Simulation summary

Lu2Pt2O7 [Fd-3m] (-3.6% biaxial strain in the (111) plane, other dimensions held) was studied in r2SCAN, where its theoretical band gap equals 2.0 eV.
Within WC, NaGaTe2 [P-4m2] is found to have a theoretical band gap of 0.3 eV.
InAl2As3 [Cc] was studied in HSE06, where its theoretical band gap equals 2.0 eV.
NaBrF6 [R-3m] was studied in TASK, where its theoretical band gap equals 4.2 eV.
Within DD-r2SCANH, LiTaO2 [R3m] is found to have a theoretical band gap of 2.9 eV.
Within r2SCAN, Ca2ScSbO6 [P4/mmm] is found to have a theoretical band gap of 2.2 eV.
CdZn4O5 [Immm] (+4.5% uniaxial strain along [010]) was studied in HSE06, where its theoretical band gap equals 1.8 eV.
Within PBEsol, SiC [P3m1] (+2% biaxial strain in the (11-20) plane) is found to have a theoretical band gap of 1.4 eV. Experiment gives unstrained SiC (phase not stated) a band gap of 3.3 eV.
Within LDA, rock-salt ZnPo is found to have a theoretical band gap of 0.0 eV.
cubic Mn3Ga [Fm-3m] (+3% biaxial strain in the (111) plane, other dimensions held) was studied in r2SCAN-L, where its theoretical band gap equals 0.0 eV. Experiment gives unstrained Mn3Ga (tetragonal DO22, I4/mmm) a band gap of 0 eV (a metal, no gap).
Within TPSSh, Cs4CdZnSn2 [C2/m] is found to have a theoretical band gap of 0.9 eV.
In2Al4N5As [P3m1] was studied in r2SCAN, where its theoretical band gap equals 0.0 eV.
LaZrPt2Ge2 [P-3m1] (on the lattice of LaZrNi2Ge2) was studied in HSE06, where its theoretical band gap equals 0.0 eV.
N2O [Pnma] (+3.38% shear strain between [001] and [100]) was studied in rev-vdW-DF2, where its theoretical band gap equals 5.7 eV.
La2TiZnAs2O2 [P-4m2] (on the lattice of La2TiZnSb2O2) was studied in PBEsol+U, where its theoretical band gap equals 0.0 eV.
Within GW (G0W0@r2SCAN), SnBr2 [Pnma] is found to have a theoretical band gap of 3.6 eV. When it is measured, the band gap is 3.5 eV (single crystal, 300 K, optical absorption).